## B2 RhAl (space group Pm-3m)
PBE+SOC results
D(E) averaged from about 0.2 eV below to about 0.2 eV above E_F: 0.287 states/eV per atom
⟨v_F⟩: 5.402 10⁵ m/s

## Al2AsSb (space group C222, No. 21)
DFT (PBEsol) results
lattice parameter a: 5.930 Å
unit cell dimension b: 17.71 Å
c: 5.924 Å
ρ: 4.013 g/cm^3
mean nearest-neighbour (NN) spacing: 2.520 Å
minimum first-shell distance around Sb: 2.643 Å

## TiNbCN (space group P3m1, No. 156)
PET-OMat-S (machine-learned potential) results
cell volume per atom: 10.9 Å^3/atom

## TiO2 (space group Fm-3m), on the lattice of HfO2
LDA (VWN) results
computed min. direct gap: 1.451 eV
expt.: unstrained TiO2 (anatase, I41/amd): smallest direct gap 3.5 eV

## Ca2InN (space group Cmcm, No. 63)
DFT (PBE) results
D(E) averaged from about 0.2 eV below to about 0.2 eV above E_F: 0.304 states/eV per atom

## D019 Ti3Ga
DFT (PBEsol) results
ρ: 5.652 g/cm^3
mean nearest-neighbour (NN) spacing: 2.760 Å
lattice parameter a: 5.616 Å
c: 4.590 Å
⟨d⟩ from the Ga site to its 12 NNs: 2.799 Å
expt.: a = 5.75 Å (Ni3Sn type)

## Cs2CuFeF6 (space group P-3m1, No. 164)
PBE+U results
formation energy from the elements: -2.54 eV/atom

## Cs2RbBiF6 (space group Fm-3m, No. 225), biaxial ε_∥ = +0.8%, (001) plane
r2SCAN meta-GGA results
cell volume per atom: 23.9 Å^3/atom
expt.: unstrained Cs2RbBiF6 (Fm-3m): volume 22.96 Å³/atom (diffraction)

## Ba3LuCrO6 (space group R-3c, No. 167)
PBE+U results
formation energy from the elements: -3.15 eV/atom

## GeTiO3 (space group P4mm, No. 99)
DFT (PBE) results
cell volume per atom: 13.3 Å^3/atom

## Zr3GeO8 (space group Pmmm, No. 47)
r2SCAN meta-GGA results
formation energy from the elements: -3.03 eV/atom

## HfSnS2Se2, sheet, biaxial strain ε_∥ = -1.6%
DFT (PBE) results
D(E) averaged from about 0.2 eV below to about 0.2 eV above E_F: 0.146 states/eV per atom
strain energy per atom: 5.174 meV/atom
mean in-plane 2D stress (positive = tensile): -1.269 N/m

## stannic sulfide (space group Pa-3, No. 205)
DFT (PBE) results
ρ: 4.652 g/cm^3
mean nearest-neighbour (NN) spacing: 2.615 Å
lattice parameter a: 6.391 Å
⟨d⟩ from the S site to its 3 NNs: 2.615 Å
expt.: SnS2 (α): density 4.5 g/cm³

## In3ScO6 (space group R32, No. 155)
DFT-LDA results
remark: doubtful: it includes the strain energy of another functional's geometry
total-energy difference E − E(ordered R3): -0.431 meV/atom

## A15 V3Pt (space group Pm-3n)
DFT (PBE) results
D(E) averaged from about 0.2 eV below to about 0.2 eV above E_F: 1.392 states/eV per atom

## PdNb2S3Se3, sheet, +4.8% biaxial strain in its plane
DFT (PBEsol) results
D(E) averaged from about 0.2 eV below to about 0.2 eV above E_F: 0.148 states/eV per atom
strain energy per atom: 44.33 meV/atom
mean in-plane 2D stress (positive = tensile): 4.276 N/m

## hafnium titanate (space group P2/c, No. 13)
DFT (PBE) results
remark: doubtful: it includes the strain energy of another functional's geometry
formation energy from the elements: -3.31 eV/atom
expt.: HfTiO4 (orthorhombic alpha-PbO2 type, disordered, Pbcn): formation enthalpy -2034 kJ/mol (powder, 298 K, oxide-melt solution calorimetry with tabulated oxide enthalpies)

## fluorite-type nickel disilicide
GFN1-xTB (tight binding) results
elastic stiffness coefficient c11: 97.56 GPa
elastic stiffness coefficient c12: 97.29 GPa
elastic stiffness coefficient c44: 19.55 GPa

## niobium(III) nitride (space group P63mc, No. 186)
r2SCAN meta-GGA results
D(E) averaged from about 0.2 eV below to about 0.2 eV above E_F: 0.261 states/eV per atom
⟨v_F⟩: 3.340 10⁵ m/s

## Hf2Pd (space group I4/mmm, No. 139)
MACE-MPA-0 (machine-learned potential) results
cell volume per atom: 19.5 Å^3/atom
expt.: volume 19.48 Å³/atom (diffraction)

## InGa4P4Sb (space group R3m, No. 160)
DFT-LDA results
formation energy from the elements: -0.27 eV/atom

## VReIrPt (space group Pmm2, No. 25), biaxial ε_∥ = -4.5%, (001) plane
DFT (PBE) results
longest Pt bond length in the first coordination shell: 2.863 Å
lattice strain perpendicular to the (001) planes: 3.497 %

## CdHgZnS3 (space group P3m1, No. 156)
DFT (PBE) results
elastic stiffness coefficient c13: 38.33 GPa
elastic stiffness coefficient c33: 102.4 GPa
elastic stiffness coefficient c44: 17.40 GPa
Hill-averaged Poisson ratio: 0.344
longitudinal wave velocity of the polycrystalline aggregate: 3.902 km s⁻¹
transverse sound velocity v_t of the polycrystalline aggregate: 1.903 km s⁻¹

## Sc2CuZnSi4 (space group P-4m2, No. 115)
PET-OMAD-S (machine-learned potential) results
remark: without LO-TO splitting
ω_max(Γ): 366 cm-1

## Ag5Pb2O6 (space group P-31m, No. 162), biaxially strained by -1.5% in the (11-20) plane, cell otherwise fixed
DFT (PBE) results
mean nearest-neighbour (NN) spacing: 2.163 Å
minimum first-shell distance around Pb: 2.259 Å
longest Pb bond length in the first coordination shell: 2.265 Å

## rock-salt scandium monoselenide
DFT (PBE) results
elastic stiffness coefficient c44: 21.60 GPa
Drude plasma energy ħω_p averaged over directions: 5.849 eV
directionally averaged resistivity–mean free path product: 9.565 10⁻¹⁶ Ω m²
Hill-averaged Poisson ratio: 0.296
longitudinal wave velocity of the polycrystalline aggregate: 5.176 km s⁻¹
transverse sound velocity v_t of the polycrystalline aggregate: 2.787 km s⁻¹

## wurtzite CdSe (space group P63mc)
DFT (PBE) results
hole effective mass m_h* harmonically averaged over directions: 0.190 m0
expt.: hole mass 0.6 m_e

## ScInO3 (space group R3c, No. 161), biaxial ε_∥ = -1.5%, (0001) plane
PBE0 results
computed min. direct gap: 5.026 eV

## ST12 germanium, [110] axis strained by +2.4%, remaining dimensions unchanged
DFT (PBE) results
minimum optical phonon frequency ω_min at the Γ point (imaginary modes negative): 50.20 cm-1

## GaAl4As5 (space group Imm2, No. 44), under uniaxial strain of +0.5% in the [001] direction
GFN1-xTB (tight binding) results
cell volume per atom: 22.2 Å^3/atom

## TiSnSSe3, sheet, +1% uniaxial strain along a shortest lattice vector
HSE06 hybrid DFT results
electron work function: 6.06 eV

## In2GaAlO6 (space group P-6m2, No. 187)
PBEsol+D3(BJ)-ATM results
effective mass of electrons: 0.24 m0